First-principles data

1. F<sub>4</sub>GeMoN<sub>2</sub> (Amm2, no. 38): PBE+D3(BJ) length of lattice vector a 5.841 Å, lattice parameter b 8.179 Å, c lattice constant 5.020 Å, ρ 3.775 g/cm3, average nearest-neighbor distance 1.771 Å
2. Al<sub>2</sub>O<sub>6</sub>SnSr (I-42m, no. 121), under 6 GPa: r2SCAN length of lattice vector a 5.208 Å, c lattice constant 7.379 Å, ρ 5.912 g/cm3, average nearest-neighbor distance 1.965 Å, shortest center-to-vertex distance in the O coordination polyhedron 1.845 Å, d<sub>max</sub> from O to its first coordination shell 2.091 Å
3. AsGaInP (P3m1, no. 156): LDA length of lattice vector a 4.028 Å, c lattice constant 6.645 Å, ρ 5.165 g/cm3, average nearest-neighbor distance 2.409 Å
4. MgOs<sub>2</sub>ScY<sub>4</sub> (R-3m, no. 166): PBE length of lattice vector a 5.010 Å, c lattice constant 24.75 Å, ρ 7.456 g/cm3, average nearest-neighbor distance 3.048 Å
5. h-Al<sub>2</sub>Ti: PBE length of lattice vector a 3.934 Å, lattice parameter b 12.15 Å, c lattice constant 4.006 Å, ρ 3.531 g/cm3, average nearest-neighbor distance 2.732 Å, shortest center-to-vertex distance in the Ti coordination polyhedron 2.732 Å; vs measured: a = 3.959, b = 12.094, c = 4.032 Å (diffraction, on the paper's own axes); Al2Ti (I41/amd): density = 3.512 g/cm³ (X-ray density)
6. Ga<sub>8</sub>GeO<sub>16</sub>Sn (P-1, no. 2), biaxially strained by -2% in the (010) plane: r2SCAN length of lattice vector a 5.994 Å, lattice parameter b 6.431 Å, c lattice constant 7.884 Å, ρ 5.777 g/cm3, average nearest-neighbor distance 1.858 Å, shortest center-to-vertex distance in the Sn coordination polyhedron 1.972 Å
7. Ga3NO3 (R-3m): PBE length of lattice vector a 5.921 Å, c lattice constant 14.76 Å, ρ 6.028 g/cm3, average nearest-neighbor distance 1.942 Å
8. Fe<sub>6</sub>Ge<sub>6</sub>Sm (Cmcm, no. 63): PBE length of lattice vector a 8.206 Å, lattice parameter b 17.78 Å, c lattice constant 5.134 Å
9. NbSiC2 (P63mc), at 20 GPa: PBEsol length of lattice vector a 3.118 Å, c lattice constant 10.63 Å, ρ 5.381 g/cm3, average nearest-neighbor distance 1.897 Å, shortest center-to-vertex distance in the Nb coordination polyhedron 1.994 Å, d<sub>max</sub> from Nb to its first coordination shell 2.122 Å
10. Bi<sub>3</sub>SbTe<sub>6</sub>, atomically thin sheet: r2SCAN length of lattice vector a 4.374 Å, lattice parameter b 7.588 Å, average nearest-neighbor distance 3.062 Å, geometric thickness (center to center of the outermost atoms) 7.522 Å, shortest center-to-vertex distance in the Bi coordination polyhedron 3.035 Å, d<sub>max</sub> from Bi to its first coordination shell 3.301 Å
11. M'-type yttrium orthotantalate, under uniaxial strain of -2% in the [001] direction: PBEsol length of lattice vector a 5.129 Å, lattice parameter b 5.462 Å, c lattice constant 5.181 Å, ρ 7.684 g/cm3, average nearest-neighbor distance 1.973 Å, shortest center-to-vertex distance in the Y coordination polyhedron 2.255 Å; vs measured: YTaO4 (M' monoclinic, P2/c): density = 7.55 g/cm³ (lightly doped phosphor); YTaO4 (P2/c): a = 5.109, c = 5.296 Å (powder, synchrotron X-ray diffraction, on the paper's own axes)
12. AsBeLi (P4/nmm, no. 129): LDA length of lattice vector a 3.682 Å, c lattice constant 6.069 Å, ρ 3.668 g/cm3, average nearest-neighbor distance 2.396 Å, shortest center-to-vertex distance in the As coordination polyhedron 2.298 Å, d<sub>max</sub> from As to its first coordination shell 2.298 Å; vs measured: a = 3.749, c = 6.219 Å (X-ray diffraction), density = 3.41 g/cm³ (ZrSiS type, single crystal)